First-principles data

[r2SCAN] Mn2CoNi5 (P4/mmm): cell parameter a = 3.587 Å, lattice constant c = 7.022 Å
[r2SCAN] anticotunnite Mg2Si, As(Si), 1 out of 16: cell parameter a = 7.016 Å, cell parameter along the b axis = 4.197 Å, lattice constant c = 7.981 Å, mean dopant-site bond length (CN = 9) = 2.900 Å, per-atom volume change ΔV/V_0 = 0.190 %
[r2SCAN] Rh4Al (#87): cell parameter a = 5.980 Å, lattice constant c = 3.827 Å
[r2SCAN] luzonite Cu3AsS4, Li(As), 1 out of 4: cell parameter a = 5.231 Å, lattice constant c = 10.57 Å, mean dopant-site bond length (CN = 4) = 2.337 Å, per-atom volume change ΔV/V_0 = -0.196 %
[HSE06] PtS2 (#227): cell parameter a = 9.984 Å
[PBEsol] Heusler TiCo2Al (Fm-3m), Ta substituting for Co, 6.25% Ta: cell parameter a = 5.805 Å, mean dopant-site bond length (CN = 8) = 2.590 Å, per-atom volume change ΔV/V_0 = 2.277 %
[PBEsol] tetragonal NiRh2O4, As(O), 1 out of 16: cell parameter a = 6.036 Å, lattice constant c = 8.533 Å, mean dopant-site bond length (CN = 4) = 2.273 Å, per-atom volume change ΔV/V_0 = 4.089 %
[r2SCAN] MgPtAs (F-43m): cell parameter a = 6.060 Å, mass per unit volume = 8.785 g/cm³, mean nearest-neighbor separation = 2.624 Å, min. internuclear distance = 2.624 Å
[r2SCAN] chalcopyrite CuInTe2, Cd(In), 1 out of 8 (remark: doubtful: the k-mesh, or the interpolation on it, may be too coarse): cell parameter a = 6.250 Å, lattice constant c = 12.39 Å
[r²SCAN+D3(BJ)] Sr2TeBr2 (#164), S(Br), 1 out of 12: cell parameter a = 4.862 Å, lattice constant c = 8.508 Å, mean dopant-site bond length (CN = 3) = 2.872 Å, per-atom volume change ΔV/V_0 = -0.850 %
[r2SCAN] Ca2Zn4GeSi3 (#21), Ga(Si) (5-fold site), 1 out of 9: cell parameter a = 5.897 Å, cell parameter along the b axis = 5.905 Å, lattice constant c = 10.52 Å, mean dopant-site bond length (CN = 5) = 2.515 Å, per-atom volume change ΔV/V_0 = 0.234 %
[HSE06] Ca2VMnO7 (#8): cell parameter a = 7.185 Å, cell parameter along the b axis = 9.309 Å, lattice constant c = 4.907 Å
[r2SCAN] cubic double perovskite Ba2ZnWO6: cell parameter a = 8.137 Å; vs measured: a = 8.118 Å (powder XRD)
[r²SCAN+D3(BJ)] NbTe5 (Cmcm): cell parameter a = 3.801 Å, cell parameter along the b axis = 14.38 Å, lattice constant c = 13.88 Å, mass per unit volume = 6.397 g/cm³, mean nearest-neighbor separation = 2.829 Å, mean interlayer distance = 7.191 Å
[r2SCAN] Hf3Ni4Si4 (#71): cell parameter a = 3.826 Å, cell parameter along the b axis = 6.332 Å, lattice constant c = 12.56 Å
[r2SCAN] Cu2GeSSe2 (#8), Ga(Ge), 1 out of 5: cell parameter a = 6.697 Å, cell parameter along the b axis = 11.60 Å, lattice constant c = 3.836 Å, mean dopant-site bond length (CN = 4) = 2.388 Å, per-atom volume change ΔV/V_0 = -0.479 %
[r2SCAN] Hf3Pt2NiAl3 (#157): cell parameter a = 7.049 Å, lattice constant c = 3.504 Å
[r2SCAN] HfRuCoAl (#216): cell parameter a = 6.113 Å, mass per unit volume = 10.63 g/cm³, mean nearest-neighbor separation = 2.647 Å, min. internuclear distance = 2.647 Å
[r2SCAN] HfZrAg (#123): cell parameter a = 3.235 Å, lattice constant c = 11.97 Å, mass per unit volume = 10.01 g/cm³, mean nearest-neighbor separation = 3.012 Å, min. internuclear distance = 2.993 Å
[PBEsol] EuI2 (#61), Te(I) (3-fold site), 1 out of 16: cell parameter a = 7.676 Å, cell parameter along the b axis = 14.55 Å, lattice constant c = 8.090 Å, mean dopant-site bond length (CN = 3) = 3.083 Å, per-atom volume change ΔV/V_0 = -1.639 %
[r2SCAN] Sc4Hf3TaN8 (#166), Mo(Hf), 1 out of 6: cell parameter a = 6.320 Å, lattice constant c = 15.53 Å, mean dopant-site bond length (CN = 6) = 2.270 Å, per-atom volume change ΔV/V_0 = -0.942 %
[r2SCAN] Ir2Si (#62), Sb(Ir) (site 1 of 2), 1 out of 16: cell parameter a = 5.389 Å, cell parameter along the b axis = 3.988 Å, lattice constant c = 7.726 Å, mean dopant-site bond length (CN = 13) = 2.809 Å, per-atom volume change ΔV/V_0 = 2.873 %
[r2SCAN] NiTeO4 (P-1): cell parameter a = 4.650 Å, cell parameter along the b axis = 5.525 Å, lattice constant c = 5.574 Å
[r2SCAN] Au2Al (#225): cell parameter a = 6.041 Å, mass per unit volume = 12.68 g/cm³, mean nearest-neighbor separation = 2.616 Å, min. internuclear distance = 2.616 Å